DFT results

When ZnSe (space group Cmc21) is calculated with PBEsol, the bulk modulus B is 65 GPa. As measured, ZnSe (zincblende, F-43m) has a bulk modulus of 62 GPa (ultrasonic).

We ran MEAM (force field) on Cu (space group Fm-3m) and found that its atomic volume is 12 Å^3/atom. In the lab, it shows a volume of 11.58 Å³/atom (diffraction).

When wurtzite AlN (space group P63mc) is calculated with PBEsol, the softest optical mode frequency at q = 0 (negative if unstable) is 233.4 1/cm, the average κ<sub>L</sub> at 300 K is 311.0 W/m-K, the phonon thermal conductivity κ<sub>ph</sub> in the plane normal to c at 300 K is 320.5 W/m-K, the κ<sub>ph</sub> ∥ c at 300 K is 292.0 W/m-K and the isotopically pure lattice thermal conductivity κ<sub>pure</sub> at 300 K, averaged over x, y and z is 311.4 W/m-K. As measured, it has a thermal conductivity of 180 W/(m K) (substrate ceramic), a thermal conductivity of 180 W/(m K) (wurtzite, ceramic) and a thermal conductivity of 260 W/(m K) (wurtzite).

We ran PBEsol on ordered Mg<sub>0.5</sub>Hg<sub>0.5</sub>S (space group P-4m2) (-2% equibiaxial strain in (001)) and found that its strain perpendicular to the (001) plane is 3.116 %.

When Cr<sub>3</sub>Sn (space group Pm-3n) is calculated with PET-OMAD-S (machine-learned potential), the atomic volume is 13 Å^3/atom.

We ran rSCAN on β-cristobalite O<sub>2</sub>Si (space group I-42d) (-1% equibiaxial strain in (001)) and found that its theoretical lowest direct bandgap is 6.604 eV. When unstrained O2Si (P42/mnm) is measured, the optical gap is 8.75 eV (single crystal, 290 K, optical absorption threshold).

When Ti2MoCN2 (space group P3m1, No. 156) is calculated with PET-OMat-S (machine-learned potential), the bulk modulus B is 268 GPa.

We ran PBEsol on Nb4Al2CN (space group P-3m1) and found that its formation enthalpy is -0.7 eV per atom.